Cu2Ga2Se2TeS [C2] / LDA / conduction-band effective mass 0.06 m_0
Mg4ZnS3Se2 [R3m] / PBEsol / elastic Debye temperature θD 293.8 K
Cd4Zn3S5Te2 [R3m], (0001) in-plane biaxial strain of +0.5% / HISS / computed Eg 0.89 eV
Ga2Se2Te [I41md] / HSEsol / computed Eg 2.52 eV
Sr2Ru4Ge2AsP [Amm2] / AM05 / DOS within ~0.4 eV of EF 0.469 states/eV per atom
Sc2AsTe [R3m] / PBEsol / ρλ perpendicular to the c-axis 15.81 10⁻¹⁶ Ω m² / ρλ along the c-axis 65.17 10⁻¹⁶ Ω m²
MgIn2GeO6 [R3] / RPA@r2SCAN / formation energy -2.10 eV/atom
Hf2SiGe [Amm2] / PET-OMAD-S (machine-learned potential) / shear modulus (VRH average) 71.99 GPa / Young's modulus (Voigt–Reuss–Hill average) 183.3 GPa / Voigt-Reuss-Hill Poisson ratio ν_VRH 0.273 / longitudinal sound speed in the polycrystalline material 4.581 km/s / vt (polycrystal) 2.558 km/s / elastic Debye temperature θD 328.0 K
In2Al3As5 [I-4m2], at p = 1 GPa / HSE06 / computed Eg 1.77 eV
InGa2Al3Sb6 [P3m1], -2% biaxial strain in the (11-20) plane / PBEsol (remark: without LO-TO splitting) / highest Γ-point phonon frequency 331 1/cm
GeSi7C2 [R3m], at p = 4 GPa / MACE-MPA-0 (machine-learned potential) (remark: without LO-TO splitting) / highest Γ-point phonon frequency 660 1/cm
PbGe [Pmma] / r2SCAN / DOS within ~0.2 eV of EF 0.246 states/eV per atom / ⟨vF⟩ 7.651 10⁵ m/s
InAl4As2Sb3 [Cm] / HSE06 / unit cell dimension a 14.12 Å / b 4.273 Å / c-axis lattice parameter 10.48 Å / density 4.450 g/cm3 / average nearest-neighbor distance ⟨dNN⟩ 2.567 Å / interaxial angle β in the conventional cell 119.4 deg
AgHg2GaS4 [I-42m], +1% biaxial strain in the (001) plane / HSE06 (remark: without LO-TO splitting) / highest Γ-point phonon frequency 334 1/cm
epsilon-FeSi [P213] / HSE12 (remark: doubtful: the k-points may have missed a band edge, or a crossing of bands) / computed Eg 1.97 eV [measured: band gap = 0.06 eV (B20 cubic chiral, single crystal, electrical resistivity)]
thortveitite-type In2Si2O7 / r2SCAN+D4 / formation energy -2.59 eV/atom
CoPt2Sn [P4/mmm], constrained to the RhPt2Sn lattice / r2SCAN / DOS within ~0.2 eV of EF 0.395 states/eV per atom / ⟨vF⟩ 5.003 10⁵ m/s / near-EF spin polarization -18.82 % / largest single-site spin moment (m_max) 1.964 μB
Co3Si [P63/mmc], +3% (10-10) biaxial strain, out-of-plane dimension fixed / r2SCAN (remark: without LO-TO splitting) / highest Γ-point phonon frequency 330 1/cm
Ir4Pd2InGa5 [I4/mmm] / PBEsol / formation energy -0.40 eV/atom
In4AlP5 [Imm2] / PET-OMat-S (machine-learned potential) / formation energy -0.31 eV/atom
Sr2GeSe3 [P-3m1] / r2SCAN0 / computed min. direct gap 3.081 eV
Hf2Ti2As [P-3m1] / HSE06 (remark: without LO-TO splitting) / highest Γ-point phonon frequency 268 1/cm
CsRb5Cl2Br4 [C2/m] / HSE12 / longitudinal sound speed in the polycrystalline material 2.639 km/s / vt (polycrystal) 1.468 km/s / elastic Debye temperature θD 140.7 K
Ca2AlVO6 [Fm-3m] / RPA@r2SCAN (remark: doubtful: it includes the strain energy of another functional's geometry) / formation energy -3.04 eV/atom